First-principles data

- Sc6Sn2O [Fm-3m]: DFT (PBEsol) resistivity at 300 K 85 μΩ cm
- PdCu6Zn [P4/mmm, no. 123]: DFT (PBEsol) resistivity at 300 K 4 μΩ cm
- SrIn2 [P4/nmm, no. 129]: r2SCAN meta-GGA resistivity at 300 K 28 μΩ cm
- Hf6CO2 [P-31m, no. 162]: DFT (PBEsol) resistivity at 300 K 116 μΩ cm
- HfWB2 [Amm2]: DFT (PBEsol) resistivity at 300 K 16 μΩ cm
- NbTaW2Mo4 [P4/mmm, no. 123]: DFT (PBEsol) resistivity at 300 K 5 μΩ cm
- Ca2CuAl7 [P4mm, no. 99]: DFT (PBEsol) resistivity at 300 K 13 μΩ cm
- AlZr4InC2 [P-6m2, no. 187]: r2SCAN meta-GGA resistivity at 300 K 19 μΩ cm
- HfAlB4 [P6/mmm, no. 191], (2+2) SL: r2SCAN meta-GGA resistivity at 300 K 12 μΩ cm
- rocksalt HfN [Fm-3m, no. 225]: r2SCAN meta-GGA resistivity at 300 K 16 μΩ cm [experimental value: resistivity 33 μΩ cm (295 K, handbook value)]
- Ca2Pd3Zn [R-3m]: r2SCAN meta-GGA resistivity at 300 K 10 μΩ cm
- HfGe [Cmcm, no. 63]: r2SCAN meta-GGA resistivity at 300 K 27 μΩ cm [experimental value: HfGe (Pnma): resistivity 160 μΩ cm (polycrystal, 293 K, four-probe)]